DFT results

Compound & Symmetry & System & Functional & Result & observed \\
\hline
Fe3 Ge2 Mn3 & P6̄m2 & As dopant on a Ge site (site 1 of 2), 1 in 6 & SOGGA11 & density of states within about 0.4 eV of the Fermi level 1.211 states/eV per atom; spin polarisation near the Fermi level 3.63 %; largest spin moment on one atom 1.978 μB & - \\
Bi2 Cs3 & C2/c & - & DFT-r2SCAN & lattice constant a 10.15 Å; lattice constant b 10.54 Å; lattice constant c 10.27 Å; β of the conventional cell 105.3 ° & a = 10.078, b = 10.321, c = 10.145 Å (on the paper's own axes) \\
CdZnGe2As4 & I-4 & - & DFT-r2SCAN & formation energy -0.2 eV/atom & - \\
Ge1 Mn1 Ni1(001) slab & Pnma & 10.5 Å film & DFT-HSE06 & theoretical band gap 0.0 eV & - \\